Within DFT-PBEsol, O_N (next to 1 Al and 3 Ga) in ordered Ga₀.₅Al₀.₅N (#156) (under +0.5% of biaxial strain in the (0001) plane, 25% O) is found to have a computed max. energy gap near EF of 0.886 eV and a computed energy gap between occupied and unoccupied states of 0.000 eV.
Within HSE06@PBE, Al₄SbPAs₂ (#6) is found to have a computed max. energy gap near EF of 1.295 eV and a computed energy gap between occupied and unoccupied states of 1.295 eV.
In experiments on undoped ZrSe2 (P-3m1), the band gap is 1.12 eV (single crystal, optical absorption). Nb_Zr in ZrSe₂ (zirconium diselenide) (#14) (6.25% Nb) was studied in r²SCANh, where its computed max. energy gap near EF equals 1.065 eV, its computed energy gap between occupied and unoccupied states equals 1.065 eV, its net magnetic moment of the simulation cell (spin only) equals 1 μB and its largest local magnetic moment (spin contribution) equals 0.902 μB.
Experimentally, Al0.75Ga0.25N (alloy, wurtzite, P63mc) has a band gap of 5.25 eV (film, 300 K, deep-UV photoluminescence). ordered Al₀.₇₅Ga₀.₂₅N (#221) was studied in hybrid DFT (HSE06), where its computed max. energy gap near EF equals 3.304 eV and its computed energy gap between occupied and unoccupied states equals 3.304 eV.
Within RPBE, Cd₃SeTe₂ (#186) is found to have a computed max. energy gap near EF of 0.473 eV and a computed energy gap between occupied and unoccupied states of 0.473 eV.
Within hybrid DFT (HSE06), Cd_Hg× in CdHgZn₂S₄ (#156) (32-atom cell) is found to have a computed max. energy gap near EF of 1.997 eV and a computed energy gap between occupied and unoccupied states of 1.997 eV.
WMo3S5Se3 (Cm) was studied in rev-vdW-DF2, where its computed max. energy gap near EF equals 0.730 eV and its computed energy gap between occupied and unoccupied states equals 0.730 eV.
Within PW91, a sheet of ZrSSe is found to have a computed max. energy gap near EF of 0.790 eV and a computed energy gap between occupied and unoccupied states of 0.790 eV.
TaMo₂ReS₈ (#25) was studied in HSE06@PBE, where its computed max. energy gap near EF equals 1.125 eV and its computed energy gap between occupied and unoccupied states equals 1.125 eV.
In experiments on SrTe (Fm-3m), the smallest direct gap is 3.6 eV (optical spectroscopy). Within DFT-PBEsol, rock-salt SrTe (Fm-3m) is found to have a computed max. energy gap near EF of 1.569 eV and a computed energy gap between occupied and unoccupied states of 1.569 eV.
As measured, GaTe (C2/m) has a band gap of 1.67 eV (optical absorption and photoluminescence). Within PBE0, epsilon-GaTe (P-6m2) is found to have a computed max. energy gap near EF of 1.718 eV and a computed energy gap between occupied and unoccupied states of 1.718 eV.
As measured, MnAl2O4 (Fd-3m) has an ordered moment of 3.3 μB (spinel, for Mn, neutron diffraction). MnAl2O4 spinel (Fd-3m) was studied in hybrid DFT (HSE06), where its computed max. energy gap near EF equals 4.634 eV, its computed energy gap between occupied and unoccupied states equals 4.634 eV and its largest local magnetic moment (spin contribution) equals 4.506 μB.
When MgTiO3 (R-3) is measured, the band gap is 3.7 eV (298 K). Within DFT (r2SCAN), ilmenite magnesium titanate is found to have a computed max. energy gap near EF of 4.095 eV and a computed energy gap between occupied and unoccupied states of 4.095 eV.
V_Sc× (site 3 of 3) in Sc₂AlN₃ (#10) (24-atom cell) was studied in DFT-PBE (remark: doubtful: the moment doesn't fit the electron count, so bands are partly filled on this k-mesh), where its computed max. energy gap near EF equals 0.963 eV and its computed energy gap between occupied and unoccupied states equals 0.000 eV.
Experiment gives WSeS (P3m1) an optical gap of 1.84 eV (film, 1 layer, photoluminescence band centre). WSeS (P-6m2) was studied in PBE0, where its computed max. energy gap near EF equals 1.722 eV and its computed energy gap between occupied and unoccupied states equals 1.722 eV.
Within r²SCANh, Beᵢ× in LiBeP (#129) (48-atom cell) is found to have a computed max. energy gap near EF of 1.642 eV and a computed energy gap between occupied and unoccupied states of 0.300 eV.
When undoped PbS0.5Se0.5 (alloy, Fm-3m) is measured, the band gap is 0.33 eV (300 K). Within HSEsol, S_Se× in ordered PbS₀.₅Se₀.₅ (#166) (28-atom cell) is found to have a computed max. energy gap near EF of 0.895 eV and a computed energy gap between occupied and unoccupied states of 0.895 eV.
Y_Sc× (site 1 of 2) in Y₂Sc₂InN₅ (#160) (30-atom cell) was studied in hybrid DFT (HSE06), where its computed max. energy gap near EF equals 1.577 eV and its computed energy gap between occupied and unoccupied states equals 1.577 eV.
V_Pb× in Pb₂HfTiO₆ (#8) (30-atom cell) was studied in hybrid DFT (HSE06), where its computed max. energy gap near EF equals 2.503 eV and its computed energy gap between occupied and unoccupied states equals 1.198 eV.
In_Ge (4-fold site) in γ-germanium nitride (#227) (1 in 12) was studied in PBE+rVV10L (remark: doubtful: the moment doesn't fit the electron count, so bands are partly filled on this k-mesh), where its computed max. energy gap near EF equals 1.671 eV and its computed energy gap between occupied and unoccupied states equals 0.000 eV.
When CsNiCl3 (P63/mmc) is measured, the optical gap is 3.51 eV (powder, diffuse reflectance). CsNiCl₃ (cesium nickel chloride) (#194) was studied in hybrid DFT (HSE06) (remark: doubtful), where its computed max. energy gap near EF equals 4.118 eV.
Zn substituting for Cu in Cs2CuNbSe4 (Fddd) (25% Zn) was studied in HSEsol, where its computed max. energy gap near EF equals 1.739 eV, its computed energy gap between occupied and unoccupied states equals 0.471 eV, its net magnetic moment of the simulation cell (spin only) equals 1 μB and its largest local magnetic moment (spin contribution) equals 0.314 μB.
Within DFT-PBEsol, Zn_La in Ba₂LaSbO₆ (#148) (1 in 4) is found to have a computed max. energy gap near EF of 3.182 eV and a computed energy gap between occupied and unoccupied states of 0.000 eV.
Within hybrid DFT (HSE06), Ir_Pt in TiPtSi (#216) (1 in 8) is found to have a computed max. energy gap near EF of 1.487 eV and a computed energy gap between occupied and unoccupied states of 0.000 eV.